Crystal, Space group, Case, observed, Theory, Remark, Result
GaSF, R3m, at 4 GPa, -, CHGNet 0.3.0+D3(BJ) (machine-learned potential), -, lowest ω_opt(Γ) (< 0 if imaginary) 133.9 cm⁻¹
HgSe, Pnma, -1.5% biaxial strain in the (100) plane, unstrained HgSe (F-43m): volume 28.15 Å³/atom (diffraction), rVV10, -, mean atomic volume 28.6 Å³ per atom
2H-VSe2, "P6_3/mmc, #194", -, -, rVV10, -, net magnetic moment μ 0.31 μ_B/atom
double perovskite Ba2LuSbO6, -, -, -, vdW-DF2, -, mean atomic volume 15.8 Å³ per atom
Sr2NiAu3Zn4, "Amm2, #38", -, -, r2SCAN meta-GGA, -, "mean density of states in a window of roughly ±0.4 eV centred on E_F 0.452 states/eV per atom; ω_max(Γ) of the simulation cell 234.0 cm⁻¹; energy of mixing ΔE_mix (reference states: SrAu2Zn2 and SrNi2Zn2, both in space group I4/mmm) -11.79 meV atom⁻¹"
Co2Zn2Ge, "P-3m1, #164", -1.6% uniaxial deformation along [11-20], -, HSE06 hybrid DFT, -, lowest ω_opt(Γ) (< 0 if imaginary) 118.3 cm⁻¹
ordered ZnSn0.5Si0.5As2, "I-42m, #121", +1.6% equibiaxial strain in (001), -, r2SCAN meta-GGA, -, lowest ω_opt(Γ) (< 0 if imaginary) 72.29 cm⁻¹
ordered RbSrAs0.5Sb0.5, "P4mm, #99", same cell size and shape as Rb2Ca2AsSb, -, HSE06 hybrid DFT, -, calculated minimum vertical band gap 1.898 eV
Ta2W4Mo, "R-3m, #166", -, -, PET-OMat-S (machine-learned potential), -, formation enthalpy -0.12 eV per atom
Ti2Ru3Sn, "P-3m1, #164", -, -, PET-OMat-S (machine-learned potential), -, Voigt–Reuss–Hill shear modulus 104.2 GPa; VRH-averaged elastic modulus E 265.7 GPa; C11 333.0 GPa; C12 129.8 GPa; C13 131.5 GPa; C33 319.1 GPa
Zr3PdPtNiAl3, "P-6, #174", -, -, r2SCAN+rVV10, -, mean density of states in a window of roughly ±0.2 eV centred on E_F 0.335 states/eV per atom
RuOI2, Immm, -, -, rVV10, -, calculated E_gap 0.00 eV
YRhH6, "R-3m, #166", -, -, GAM, -, mean atomic volume 8.6 Å³ per atom
Mo2SSe2Te, R3m, +1.2% biaxial strain in the (0001) plane, -, MACE-MPA-0+D3(BJ) (machine-learned potential), -, lowest ω_opt(Γ) (< 0 if imaginary) 23.65 cm⁻¹
Cd2InBiO6, "R3, #146", -, -, DFT-LDA, -, calculated E_gap 0.00 eV
MnP-type NiGe, -, -3% equibiaxial strain in (001), -, r2SCAN meta-GGA, -, mean density of states in a window of roughly ±0.2 eV centred on E_F 0.349 states/eV per atom; mean biaxial stress (tension positive) -7.618 GPa
BaIrAsO6, "P312, #149", -, -, r2SCAN meta-GGA, -, formation enthalpy -1.66 eV per atom
ordered Cs0.5Rb0.25K0.25F, "P2/m, #10", same cell size and shape as Cs2RbTlF4, -, PBEsol+D3(BJ), -, calculated E_gap 5.59 eV
Hf2Zr3NbN6, P-62m, -, -, SevenNet-l3i5 (machine-learned potential), -, lowest ω_opt(Γ) (< 0 if imaginary) 131.3 cm⁻¹
ordered Hf0.25Zr0.25Ti0.5N, "Pmm2, #25", -, -, optB86b-vdW, -, formation enthalpy -1.85 eV per atom
PtSeO4, "I-4, #82", -, -, r2SCAN meta-GGA, doubtful: two programs disagree under PBEsol, average nearest-neighbor distance at the 4-coordinate Se site 1.685 Å
CsCdAs, "P4/nmm, #129", -, -, LAK, -, mean atomic volume 33.5 Å³ per atom
TaSnSe2, "P-6m2, #187", "[1-100] axis strained by -2.25%, remaining dimensions unchanged", -, r2SCAN meta-GGA, without LO-TO splitting, highest-frequency Γ mode without LO–TO splitting 284 cm⁻¹
CsZn2BO3Cl2, "R32, #155", "(0001)-plane biaxial strain: -1.5%, cell clamped out of plane", -, r2SCAN meta-GGA, -, calculated E_gap 4.39 eV